Simulation summary

formula, space group, system, experimental value, method, remark, result
fluorite-type Al2Cu, Fm-3m, -1% biaxial strain in the (001) plane, -, PET-OMAD-S (machine-learned potential), -, lowest zone-centre optic mode frequency (negative when imaginary) 264.7 cm-1
FeNiB2, Pmn21, "biaxial ε_∥ = +2%, (001) plane", -, DFT-PBEsol, -, direction-averaged in-plane stress σ_ip (positive for tension) 9.644 GPa
β-lead fluoride, -, fluorite (C1) input geometry, -, PET-MAD-S 1.6 (machine-learned potential), -, relative energy E_rel (reference: Pnma structure) -7.26 meV atom⁻¹
Ru7Rh2Pt5, P3m1, "biaxial ε_∥ = +0.8%, (10-10) plane", -, DFT (r2SCAN), -, mean atomic volume 14.4 Å3/atom
MgSnAs2, R3m, -1.5% uniaxial strain parallel to [0001], -, DFT-PBEsol, -, elastic strain energy 1.134 meV atom⁻¹; uniaxial tensile stress (negative in compression) -0.884 GPa
Ni6TaGeSi, P-6, -, -, DFT-PBEsol, -, crystallographic density D_x 9.982 g cm⁻³; mean NN distance 2.389 Å; length of lattice vector a 6.740 Å; c lattice constant 2.680 Å; average Ni-site bond length (first coordination sphere) 2.549 Å
VGeSi, I4mm, -, -, PET-OMat-S (machine-learned potential), -, mean atomic volume 13.9 Å3/atom
CoPd, P-3m1, -, "CoPd (alloy, Fm-3m): saturation moment per atom = 1.165 μB (magnetic induction)", DFT-PBE, -, magnetization M 1.06 μB per atom
CsP4F13, I-4, in the unit cell of CsAs4F13, -, HSE06@PBE, -, computed band gap 6.18 eV
Mo5B6, Cmmm, "biaxial ε_∥ = +3%, (001) plane", -, DFT (r2SCAN), "doubtful: the average over energy may be far from the value at the Fermi level itself, and can even change the other way", DOS within ~0.4 eV of E_F 0.385 states/eV per atom
HfZr3O8, Amm2, +1% uniaxial strain parallel to [100], -, DFT-PBEsol, -, mean atomic volume 11.1 Å3/atom
AlIn3As4, P-43m, applied [110]–[001] shear of +3%, -, hybrid DFT (HSE06), "doubtful: the step to a band edge, which was taken from another method's bands, may not hold here", computed band gap 0.67 eV
delta2-molybdenum mononitride, -, -4.5% uniaxial strain parallel to [0001], unstrained MoN (P63mc): volume = 10.01 Å³/atom (diffraction), DFT-PBEsol, -, mean atomic volume 9.7 Å3/atom
hcp palladium, P63/mmc, -, Pd (Fm-3m): volume = 14.71 Å³/atom (diffraction), r²SCAN+rVV10, -, mean atomic volume 14.8 Å3/atom
aluminum tantalate, P-4m2, -, -, HSE06@PBE, -, computed minimum direct band gap 5.045 eV
PdSeS, P21/c, applied [010]–[100] shear of +1.5%, -, DFT-PBEsol, -, mean NN distance 2.277 Å; min. S–1NN distance 2.114 Å; longest center-to-vertex distance in the S coordination polyhedron 2.340 Å